[r²SCAN] Cr₉Ta₄ [R-3m], neutral Cᵢ, simulation box of 52 atoms: average DOS within approximately ±0.4 eV of the Fermi level = 0.800 states/eV per atom
[PET-OMat-S (machine-learned potential)] HP3-SiS₂, Ge_Si, 1 out of 16: energy of substitution = 0.93 eV
[MGGAC] Sn₆B₃O₉BrCl₂ [R3]: electron effective mass = 0.90 mₑ
[r²SCAN] ZnV₈ [I4/mmm], Cr_V (next to 12 V and 2 Zn), 1 out of 24: cell parameter a = 8.821 angstrom, unit-cell parameter c = 3.065 angstrom, mean dopant-site bond length (CN = 14) = 2.739 angstrom, ΔV_atom/V_atom = -0.600 %
[MS0] PtFeZr₂Sb₂ [I-42d]: theoretical band gap E_g = 1.20 eV
[PET-MAD-S 1.6 (machine-learned potential)] CrB-type NbB [Cmcm]: atomic volume = 11.5 Å3/atom [lab value: volume 11.39 Å³/atom (diffraction)]
[HSE06] orthorhombic CoSe2 [Pnnm], (010) surface, 14.3 Å film: theoretical band gap E_g = 0.00 eV [lab value: bulk CoSe2 (phase not stated): band gap 0 eV (a metal, no gap)]
[MACE-MPA-0 (machine-learned potential)] SnRu₂Zr [P4/mmm], neutral Oᵢ, pure-element reservoirs, 32-atom supercell: energy of formation = -0.73 eV
[r2SCAN+SOC] SnSi₆C₄Ge₃ [P1], B_Si (site 1 of 6), 1 out of 18: average DOS within approximately ±0.4 eV of the Fermi level = 0.108 states/eV per atom
[GGA-PBEsol] Sc₂S₂Te [Immm]: bulk modulus B = 53 GPa
[HSE06] palmierite-type Nb₂Ba₃O₈ [R-3m]: theoretical max. energy gap near E_F = 6.159 eV, theoretical HOMO-LUMO gap = 6.159 eV
[r2SCAN+SOC] Al₂Ta₂Ti₃C₃ [R3m], neutral V_Ti (site 2 of 3), pure-element reservoirs, 40-atom supercell (remark: doubtful: it includes the strain energy of another functional's geometry): energy of formation = 4.94 eV
[rev-vdW-DF2] CdZnS2 [Pmn21], (110) surface, 13.7 Å film: theoretical direct band gap = 1.631 eV
[HSE06] Rb2SbF5 [Cmcm]: theoretical direct band gap = 6.080 eV
[r²SCAN] Li₂CN₂(100) surface [I4/mmm], 3.7 Å thick layer: electron affinity = 1.03 eV
[LDA] Ga2AlBAs4 [R3m] (remark: doubtful: it includes the strain energy of another functional's geometry): E_form = -0.14 eV/atom